K2SiAsP [No. 46] | HSE06 | calculated lowest direct bandgap: 2.360 eV | hole eff. mass (directional harmonic avg.): 0.929 mₑ
ZnI2 (zinc iodide), sheet | LDA | CBM depth below vacuum: 4.23 eV
HfSn2 intermetallic [No. 63], +4.5% shear deformation between [001] and [010] | r2SCAN-L | R at 589 nm: 56.85 % | refractive index at 589 nm: 3.938 | extinction coefficient at 589 nm: 3.481 | refractive index at 193 nm: 0.857 | extinction coefficient at 193 nm: 2.751
Ca5Bi2O2 (calcium bismuth oxide) [No. 123], (001) in-plane biaxial strain of +2.4% | r2SCAN | E_onset (α = 10 μm⁻¹): 1.902 eV | R at 589 nm: 30.11 % | refractive index at 589 nm: 3.285 | extinction coefficient at 589 nm: 0.663 | refractive index at 193 nm: 1.203 | extinction coefficient at 193 nm: 1.747
CSe2 [No. 136] | TM | calculated bandgap: 2.43 eV
VClBr3 [No. 31] | r2SCAN+D3(BJ) | lattice parameter a: 7.676 angstrom | lattice constant b: 6.578 angstrom | cell parameter along the c axis: 6.359 angstrom | density ρ: 3.373 g/cm³ | ⟨dNN⟩: 2.223 angstrom | min. Cl–1NN distance: 2.138 angstrom
TiMo3Se6Te2 [No. 44], (010) in-plane biaxial strain of +1.5% | rev-vdW-DF2 | V/N: 22.3 Å3/atom
SnGeO4 [No. 65], biaxially strained by +2.4% in the (100) plane, cell otherwise fixed | TPSS | calculated bandgap: 0.48 eV
In2GaAs3 (indium gallium arsenide) [No. 12], biaxially strained by +2% in the (001) plane, cell otherwise fixed | PBEsol | ⟨dNN⟩: 2.665 angstrom | min. Ga–1NN distance: 2.719 angstrom | longest Ga–neighbour distance in the first coordination sphere: 3.300 angstrom
CsNaCd2Sb2 (cesium sodium cadmium antimonide) [No. 164], +1.5% axial strain in the [1-100] direction | PET-MAD-S 1.6 (machine-learned potential) | V/N: 32.8 Å3/atom
MnRhCoGe [F-43m] | r2SCAN-L | average DOS within approximately ±0.2 eV of the Fermi level: 0.272 states/eV per atom | mean Fermi speed: 6.217 10⁵ m/s | spin polarization P close to the Fermi level: 86.81 % | highest spin moment of any atom: 3.472 μ_B
Ti3Nb2V2 intermetallic [No. 12] | PBEsol | θD^el: 289.4 K
C6H12Se2 [No. 2] | rVV10 | V/N: 10.3 Å3/atom
Sr2Zn3Ga4Pb intermetallic [No. 115] | WC (remark: doubtful: it includes the strain energy of another functional's geometry) | enthalpy of formation: -0.33 eV per atom
Cd6LaSc [P4/mmm], -0.8% biaxial strain in the (001) plane | r2SCAN | average DOS within approximately ±0.2 eV of the Fermi level: 0.357 states/eV per atom | energy relative to the unstrained structure: 0.329 meV atom⁻¹ | average in-plane normal stress (+ tensile, − compressive): -0.441 GPa
Zr2CoGe2 (zirconium cobalt germanide) [No. 12] | r2SCAN | calculated bandgap: 0.00 eV
Cu4AgGa intermetallic [No. 65] | PBEsol | softest optical mode frequency at q = 0 (negative if unstable): -52.99 cm⁻¹
GeBiTe3 [No. 162] | r2SCAN+D3(BJ) | calculated lowest direct bandgap: 0.547 eV
Hf2InN (hafnium indium nitride) [No. 166] | WC (remark: doubtful) | mean Fermi speed: 4.469 10⁵ m/s
SiGeO4 [Cmmm] | PBEsol (remark: doubtful: two programs disagree under PBEsol) | bulk modulus: 262 GPa
Li6UO6 (lithium uranium oxide) [No. 166], (0001) in-plane biaxial strain of +3% | PET-MAD-S 1.6 (machine-learned potential) | V/N: 12.0 Å3/atom [experiment: unstrained Li6UO6 (R-3m): volume 11.35 Å³/atom (diffraction)]
Cu2MgCl4 (copper magnesium chloride) [No. 40] | PBEsol | energy relative to the ordered I-42m structure: 16.31 meV atom⁻¹
C11H7AuIN [No. 2], P = 8 GPa | r2SCAN+D3(BJ) | softest optical mode frequency at q = 0 (negative if unstable): 27.98 cm⁻¹
Mg2Hg3ZnS6 (magnesium mercury zinc sulfide) [No. 156], P = 0.5 GPa | HSE06 | calculated lowest direct bandgap: 1.501 eV | hole eff. mass (directional harmonic avg.): 0.441 mₑ
Au, -2.4% axial strain in the [110] direction | WC | calculated bandgap: 0.00 eV [experiment: unstrained Au (Fm-3m): band gap 0 eV (a metal, no gap)]
antiperovskite Ba3SnO [Pm-3m], +3% biaxial strain in the (001) plane | HSE06 | calculated bandgap: 0.00 eV
Cu3Se2 (copper selenide) [No. 155], P = 12 GPa | r2SCAN | average DOS within approximately ±0.2 eV of the Fermi level: 0.763 states/eV per atom
LaCoPb6 intermetallic [No. 123] | PET-OMat-S (machine-learned potential) | V/N: 30.2 Å3/atom
Sr2Sc2O5 [P4/mmm], -3% uniaxial strain along [100], other dimensions held | PBEsol | electron effective mass m*: 0.73 mₑ
D023 MnPd3, (100) in-plane biaxial strain of +2% | PBEsol | average DOS within approximately ±0.2 eV of the Fermi level: 0.909 states/eV per atom | spin polarization P close to the Fermi level: -1.62 % | highest spin moment of any atom: 3.882 μ_B | energy relative to the unstrained structure: 4.541 meV atom⁻¹ | average in-plane normal stress (+ tensile, − compressive): 2.700 GPa [experiment: unstrained MnPd3 (I4/mmm): ordered moment 4 μB (powder, for Mn, neutron diffraction)]
AmI2 [P21/c] | PBEsol | enthalpy of formation: -1.56 eV per atom
CsRb2RhO4 [I-4m2], -3% uniaxial strain along [001], other dimensions held | PBEsol | average DOS within approximately ±0.2 eV of the Fermi level: 0.480 states/eV per atom | spin polarization P close to the Fermi level: 99.28 % | highest spin moment of any atom: 0.897 μ_B | energy relative to the unstrained structure: 2.706 meV atom⁻¹ | uniaxial stress σ (positive in tension): -1.266 GPa